Calculated properties

- LaPtSn in P-6m2, -3.6% biaxial strain in the (11-20) plane: HSE06 volume per atom 24 Å³/atom; vs expt.: unstrained LaPtSn (Pnma): volume 23.63 Å³/atom (diffraction)